When CaIn<sub>2</sub>S<sub>3</sub>O (space group #8) is calculated with PBEsol, the theoretical smallest direct gap is 1.515 eV. When HgZn<sub>3</sub>S<sub>4</sub> (space group #8) (at 1.5 GPa) is calculated with r2SCANh, the theoretical smallest direct gap is 2.280 eV. When Al<sub>2</sub>Te<sub>5</sub> (space group #87) is calculated with HSE06, the theoretical smallest direct gap is 2.061 eV. When Mg5AsP7 (space group Cm) is calculated with ωB97X, the theoretical smallest direct gap is 5.629 eV. When GeSiO<sub>4</sub> (space group #20) is calculated with HSE06, the theoretical smallest direct gap is 6.447 eV. When RbAuSe (space group #63) is calculated with GW (G0W0@PBE), the theoretical smallest direct gap is 3.242 eV. We ran r2SCAN+SOC on Ruddlesden–Popper K<sub>2</sub>SrTa<sub>2</sub>O<sub>7</sub> (at 12 GPa) and found that its theoretical smallest direct gap is 2.915 eV. When Bi<sub>4</sub>O<sub>7</sub> (space group #2) ((001) in-plane biaxial strain of +2%, no out-of-plane cell relaxation) is calculated with HSE06, the theoretical smallest direct gap is 2.407 eV. Experiment gives unstrained Bi4O7 (P-1) a band gap of 1.82 eV (powder, UV-vis diffuse reflectance). We ran OFR2 on Cd<sub>5</sub>OS<sub>4</sub> (space group #119) and found that its theoretical smallest direct gap is 0.800 eV. When B3N2As (space group I-4m2) (+2.25% uniaxial strain along [110]) is calculated with DD-r2SCANH, the theoretical smallest direct gap is 2.083 eV. We ran HSE03 on Ba<sub>3</sub>PbSn<sub>2</sub>O<sub>9</sub> (space group #164) and found that its theoretical smallest direct gap is 1.438 eV. We ran DD-RSH-CAM on LiAuF<sub>4</sub> (space group #140) and found that its theoretical smallest direct gap is 7.711 eV.